Simulation summary

compound, symmetry, case, method, remark, result, experiment
silver copper iodide AgCu2I4, "P-42m, #111", -, GFN1-xTB (tight binding), -, volume per atom 33.2 Å3/atom, -
C6Br3F3, "C2/c, #15", -, LDA, doubtful, reciprocal of the direction-averaged inverse hole effective mass 2.983 m_0, -
lithium tantalum oxide LiTaO2, "P63/mmc, #194", -, r2SCAN0, -, calculated VBM–CBM gap 3.57 eV, -
cubic perovskite BaSiO3, -, -, PBEsol, -, mean clamped-ion dielectric constant 4.693; long-wavelength index of refraction (isotropic average) 2.166; double refraction (n_e − n_o) 0.000, BaSiO3 (P212121): refractive index = 1.67
ordered Cu3VS2Te0.5Se1.5, "Cm, #8", -0.5% equibiaxial strain in (001), HSE06, -, calculated minimum vertical band gap 1.826 eV, -
MnCu2GeS4, "I-42m, #121", -, PBEsol, -, reflectance R at λ = 589 nm 33.72 %; index of refraction at 589 nm 3.387; extinction coefficient at 589 nm 1.094; index of refraction at 193 nm 1.968; extinction coefficient at 193 nm 1.629, -
hcp Fe, "P63/mmc, #194", [1-100] axis strained uniaxially by +2%, HSE06, -, volume per atom 9.7 Å3/atom, "unstrained Fe (Im-3m): volume = 11.76 Å³/atom (298 K, diffraction)"
Cd2NF, I41/amd, -, HSE06, -, average DOS within approximately ±0.2 eV of the Fermi level 0.049 states/eV per atom, -